YZn2 (Imma): theory against experiment

Formation energy: calculated: the RPA on formation and cohesion (on PBEsol's orbitals) -0.44 eV/atom; DFT-PBE -0.418 eV/atom; DFT-r2SCAN -0.453 eV/atom; DFT-PBEsol -0.421 eV/atom; the RPA on formation and cohesion (on r2SCAN's orbitals) -0.42 eV/atom; DFT-HSE06 -0.432 eV/atom; r2SCAN+rVV10 -0.451 eV/atom; SevenNet-0 (machine-learned potential) -0.417 eV/atom | experiment: -143.8 kJ/mol, or -0.4968 eV/atom (formation enthalpy, powder, 298 K, zinc vapour pressure by dew point)